KBS<sub>2</sub> (potassium metathioborate) [R-3c, no. 167], interstitial silver atom (Ag<sub>i</sub>) by r2SCAN+rVV10 -> Ag–host binding energy for a single guest atom -2.10 eV, ΔV on adding one Ag atom 8.4 Å3, change in total magnetization of the cell upon insertion of one Ag atom 1 μ_B
In3CrO6 [R-3] by r²SCAN -> calculated VBM–CBM gap 1.4 eV
ordered In<sub>0.25</sub>Al<sub>0.75</sub>As [P-43m, no. 215], sodium-for-aluminum substitution (NaAl) by r2SCAN, against HSE06's band edges -> ionisation energy of the defect's deepest level with respect to the closer band edge 0.92 eV
TcCuAl2 [P4/mmm], (101) surface by r²SCAN -> work function 4.4 eV
Dy<sub>2</sub>PtAl<sub>4</sub>Si<sub>2</sub> [I4/mmm, no. 139] by r²SCAN -> B<sub>0</sub> 106 GPa
Sc<sub>5</sub>Ir<sub>3</sub> [P6<sub>3</sub>/mcm, no. 193], (0001)-oriented surface by r²SCAN -> surface energy σ 1.2 J m⁻²
V<sub>2</sub>MoRu [Fm-3m, no. 225] by r²SCAN -> atomic volume 14 Å³ per atom
Zr<sub>10</sub>Si<sub>3</sub>Sb<sub>3</sub> [P-62m, no. 189] by r²SCAN -> net magnetization 0.0 μB per atom
tetradymite (Bi2Te2S) [R-3m] by HSE06 -> calculated E<sub>g</sub> (direct) 0.63 eV [experimental value: band gap = 0.22 eV (polycrystal, from the Seebeck coefficient against temperature)]
PaN (protactinium mononitride) [Fm-3m, no. 225] by r²SCAN -> atomic volume 15 Å³ per atom
Cs<sub>2</sub>Ge<sub>2</sub>S<sub>5</sub> [C2/c, no. 15] by HSE06 -> calculated E<sub>g</sub> (direct) 3.69 eV, calculated band gap including spin-orbit coupling 3.67 eV
NiRh<sub>2</sub>Zn<sub>3</sub> [P-3m1, no. 164] by r2SCAN+rVV10 -> calculated VBM–CBM gap 0.0 eV